r²SCAN predicts that GeSi3 (C2/m) has an average distance from Ge to its 4 nearest neighbors of 2.410 Å.

r²SCAN predicts that ordered In₀.₆Al₀.₄As (R3m) has a lattice parameter along the a axis of 4.195 Å and a unit-cell parameter c of 51.49 Å.

HSEsol gives CdI2-type MgI₂ a calculated width of the largest electronic gap close to EF of 4.406 eV and a calculated HOMO-LUMO energy gap ΔEHL of 4.406 eV.

LDA predicts that neutral Zn_{Sn} in ZnSnN₂ (zinc tin nitride) (R3m) (28-atom cell, from the pure elements) (remark: doubtful: it includes the strain energy of another functional's geometry) has an E_f of 1.27 eV.

HSE06@PBE gives the (100) surface of ordered AlP₀.₆As₀.₄ (Imm2) (3.9 Å film) a VBM depth below vacuum of 6.35 eV.

GGA-PBE gives ordered Sr₀.₇₅Ca₀.₂₅Mg₂ (P3m1) a calculated bandgap energy of 0.00 eV.

PBE+D3(BJ) predicts that a sheet of PtCdSb3 (I4mm) (2 layers) has a mean distance to the closest neighbouring atom of 2.823 Å, a thickness d from the bottommost to the topmost atom of 13.84 Å and a mean interlayer distance of 8.180 Å.

GGA-PBEsol gives Y₆Fe₃Cu intermetallic (P3̄) a largest local magnetic moment (spin contribution) of 0.846 Bohr magnetons and an Y₃Cu₂–Y₃Fe₂ mixing energy (P63/m endmembers as reference) of 58.6 meV atom⁻¹.

GGA-PBE predicts that a nanosheet of Sc₆Se₃TeS₅ (remark: doubtful: it includes the strain energy of another functional's geometry) has a formation energy per atom of -1.78 eV per atom.

PET-OMAD-S (machine-learned potential) gives TiNbGe₄ (titanium niobium germanide) (F222) a lowest q = 0 optical phonon frequency ν_opt (minus sign if imaginary) of 106.7 cm^-1.

GGA-PBEsol predicts that the (112̄0) surface of ordered ZnS₀.₈Se₀.₂ (R3m) (3.8 Å film) has a surface energy per unit area of 0.38 J/m2.

SCAN gives the (112̄0) surface of ordered Ga₀.₇₅Al₀.₂₅P₀.₇₅As₀.₂₅ (R3m) (5.8 Å film) (remark: doubtful: it includes the strain energy of another functional's geometry) a surface energy per unit area of 0.95 J/m2.

r²SCAN predicts that Zn substituting for Al (site 1 of 3) in Al3B5N8 (Cm) (1 in 6) (remark: doubtful) has an energy of substitution of 4.39 eV.

GGA-PBEsol predicts that a (101̄0)-cut slab of MgO (magnesium oxide) (about 14 Å thick, with Cd for the outermost Mg) has a mean distance to the closest neighbouring atom of 1.980 Å, a thickness d from the bottommost to the topmost atom of 12.72 Å and a first-neighbor distance from a substitutional site to the film's host atoms of 2.118 Å.

r²SCAN predicts that Cl_{P} (site 3 of 3) in Sr₂Cu₆P₅ (strontium copper phosphide) (Fmmm) (1 in 10) has a lattice parameter along the a axis of 5.667 Å, a b-axis length of 5.669 Å, a unit-cell parameter c of 27.23 Å, an average nearest-neighbor distance at the 5-coordinate dopant site of 2.819 Å and a lattice volume change on a per-atom basis of 6.506 %.

GGA-PBEsol gives ordered In₀.₄Ga₀.₄Al₀.₂P (Cm) a calculated width of the largest electronic gap close to EF of 0.752 eV and a calculated HOMO-LUMO energy gap ΔEHL of 0.752 eV.

revPBE predicts that N_{O} (next to 2 Sb) in TaSbO₅ (Pm) (1 in 20) (remark: doubtful: it includes the strain energy of another functional's geometry) has an energy of substitution of 3.68 eV.

MACE-MPA-0+D3(BJ) (machine-learned potential) gives neutral Hᵢ in Al₂O₃ (aluminum oxide) (R3̄) (70-atom cell, O-rich) an E_f of 0.54 eV.

LDA predicts that the (112̄0) surface of ScTlS₂ (scandium thallium sulfide) (P6₃/mmc) (5.6 Å film) (remark: doubtful: it includes the strain energy of another functional's geometry) has a surface energy per unit area of 0.83 J/m2.

MACE-MPA-0 (machine-learned potential) gives Hf3CN2 (P2/m) a bulk modulus K of 291 GPa.

PBE+D4 predicts that the (11-20) surface of InAlN2 (P3m1) (8.3 Å film) has a calculated minimum direct energy gap of 1.064 eV. As measured, Al0.5In0.5N (alloy, wurtzite, P63mc) has an optical gap of 2.56 eV (film, sputtered on sapphire, degenerate n-type 10^20-10^21 cm-3, Burstein-Moss shifted).

r²SCAN predicts that Ca₂Si₃C (R32) has a N(E) within ~0.4 eV of EF of 0.245 states/eV per atom.

LDA gives the (001) surface of B1 SiC (8.1 Å film) a surface energy per unit area of 1.74 J/m2. In experiments on SiC (hexagonal, P63mc), the mean surface energy is 3 J/m².

PBE0@PBE predicts that the (001) surface of YNbO₄ (yttrium niobium oxide) (P2/c) (5.3 Å film) has a calculated minimum direct energy gap of 6.818 eV. As measured, bulk YNbO4 (C2/c) has a band gap of 4.4 eV (transmittance).

GGA-PBE predicts that the (001) surface of B1 AgCl (13.6 Å film) (remark: doubtful: it includes the strain energy of another functional's geometry) has a surface energy per unit area of 0.10 J/m2.

r²SCAN predicts that neutral Ge_{Si} (site 1 of 2) in ordered Ge₀.₂₅Si₀.₇₅O₂ (Cmmm) (24-atom cell, from the pure elements) (remark: doubtful: it includes the strain energy of another functional's geometry) has an E_f of 3.11 eV.

LDA gives a sheet of HfSnS4 (C2/m) (3 layers) a N(E) within ~0.2 eV of EF of 0.107 states/eV per atom.

GGA-PBEsol predicts that neutral Bᵢ in Pt₃NiAl₄ intermetallic (R3) (under -0.5% of biaxial strain in the (0001) plane ({111} on the underlying cubic axes), 32-atom cell, from the pure elements) has an E_f of 2.10 eV.

LAK gives a neutral Pb-on-Si antisite (site 4 of 4) in PbSi4Ge5 (Cm) (30-atom cell) a N(E) within ~0.4 eV of EF of 0.099 states/eV per atom.

HSE06 gives ordered CdSe₀.₂Te₀.₈ (R3m) a calculated width of the largest electronic gap close to EF of 1.151 eV and a calculated HOMO-LUMO energy gap ΔEHL of 1.151 eV. As measured, CdSe0.2Te0.8 (alloy, F-43m) has a band gap of 1.43 eV (photoluminescence).

GGA-PBE gives N_{O} in CdFeO₂ (cadmium iron oxide) (R3̄m) (25% N) (remark: doubtful) a lattice parameter along the a axis of 3.129 Å and a unit-cell parameter c of 16.51 Å.

r²SCAN+D3(BJ) predicts that a nanosheet of InSb₂S₄Cl (C2/m) (1 layer) has a mean distance to the closest neighbouring atom of 2.538 Å, a thickness d from the bottommost to the topmost atom of 4.735 Å, a lattice parameter along the a axis of 3.812 Å and a b-axis length of 17.54 Å.